r2SCAN+rVV10 predicts that CuFeS2 [I-42d] has an atomisation energy per atom of 4.33 eV/atom.
DFT-HSE06 gives NASICON-type RbTi2(PO4)3 a K_0 of 132 GPa. Experiment gives it a bulk modulus of 104 GPa (R-3c, single crystal, high-pressure single-crystal XRD).
HSEsol gives fersmite (CaNb2O6) a calculated bandgap energy of 5.40 eV.
revTPSS gives double perovskite Ba2MgWO6 [Fm-3m] a calculated bandgap energy of 2.95 eV.
RPBE predicts that Mn3Sn [P6_3/mmc] has a shear modulus (isotropic average) of 52.4 GPa, an isotropic modulus of elasticity E of 127 GPa, an orientation-averaged Poisson's ratio of 0.217, an elastic constant C11 of 162 GPa, an elastic constant C12 of 51.9 GPa and an elastic constant C13 of 32.5 GPa. As measured, it has a C13 of 18.1 GPa (hexagonal kagome, antiferromagnetic, single crystal, 300 K, resonant ultrasound spectroscopy).
B3LYP gives NaAl11O17 [P6_3/mmc] a calculated bandgap energy of 6.75 eV. As measured, NaAl11O17 (P63/mmc) has a band gap of 6.0 eV (β-alumina).
SCAN gives Pb4V2O4(Se2O5)(SeO3)4 [Fdd2] a volume per atom of 15.1 Å3/atom. Experiment gives it a volume of 15.07 Å³/atom (296 K, diffraction).
r2SCANh gives antifluorite K2Se [Fm-3m] a calculated bandgap energy of 3.07 eV.
DFT-HSE06 gives L12 TaRh3 a formation enthalpy of -0.77 eV/atom.
optB86b-vdW gives zinc-blende AlP [F-43m] an ω_TO(Γ) of 432 cm^-1. As measured, AlP (F-43m) has a zone-centre TO phonon of 54.5 meV, or 440 cm⁻¹ (zincblende).
DFT-HSE06 predicts that CsInTe2 [C2/c] (based on the r²SCAN-rVV10 crystal structure) has a calculated bandgap energy of 2.31 eV. In experiments on CsInTe2 (I4/mcm), the band gap is 2.16 eV.
DFT-r2SCAN gives millerite (NiS) [R3m] a m_spin(Ni) of 0.57 μ_B. Experimentally, NiS (B8, P63/mmc) has an ordered moment of 1.5 μB (for Ni, 0 K).